DFT results

With DFT (PBEsol), we obtain for Hf₅P₄ (No. 87) a calculated band gap of 0.00 eV.
With r2SCAN+D3(BJ), we obtain for TaSn₄S₆Se₄ (No. 156) an energy of formation of -0.62 eV/atom.
Calculations on Ti2FePt (P4/mmm) with rSCAN yield a density of states within about 0.2 eV of the Fermi level of 0.791 states/eV per atom and a mean Fermi velocity of 2.910 10⁵ m/s.
Calculations on C16H30Si2 (P-1) (at 1.5 GPa) with HSE06+D3(BJ) (remark: doubtful) yield a mean electron mass of 4.10 m_e.
In the lab, La3S4 (I-43d) shows a Debye temperature of 227 K (calorimetric, low-temperature heat capacity). Calculations on Th3P4-type La₃S₄ with DFT (PBEsol) yield a Poisson's ratio (Hill average) of 0.296, a longitudinal speed of sound in a polycrystal of 4.940 km/s, a transverse speed of sound in a polycrystal of 2.658 km/s and an elastic Debye temperature of 311.6 K.
With r2SCAN meta-GGA, we obtain for BaSbAs (No. 11) (-1% [001] uniaxial strain) an energy relative to the unstrained cell of 0.523 meV/atom and a uniaxial stress, positive in tension of -0.481 GPa.
With DFT (PBEsol), we obtain for ReZrSe₄ (No. 65) a density of states within about 0.2 eV of the Fermi level of 0.723 states/eV per atom, a spin polarisation near the Fermi level of -4.15 % and a largest spin moment on one atom of 0.709 μB.
Calculations on BaZn₂Si (No. 194) with PET-OMat-S (machine-learned potential) (remark: without LO-TO splitting) yield a top optical phonon of 205 cm-1.
With LMBJ, we obtain for Cs₂Au₂HfSe₄ (No. 21) a mean electron mass of 0.34 m_e.
Calculations on Ba₂CuNi₃P₈ (No. 115) (under uniaxial strain of -3.6% in the [110] direction, other dimensions fixed) with DFT (PBEsol) yield a density of states within about 0.4 eV of the Fermi level of 0.313 states/eV per atom, an energy relative to the unstrained cell of 12.37 meV/atom and a uniaxial stress, positive in tension of -6.409 GPa.
With PBEsol+SOC, we obtain for full-Heusler MnCo₂Al (ε_biax = +1.5% in the (001) plane, all other strains zero) a calculated band gap of 0.00 eV.
Calculations on CH7Ga3O (P-1) with r2SCAN+D3(BJ) yield a calculated band gap of 3.13 eV.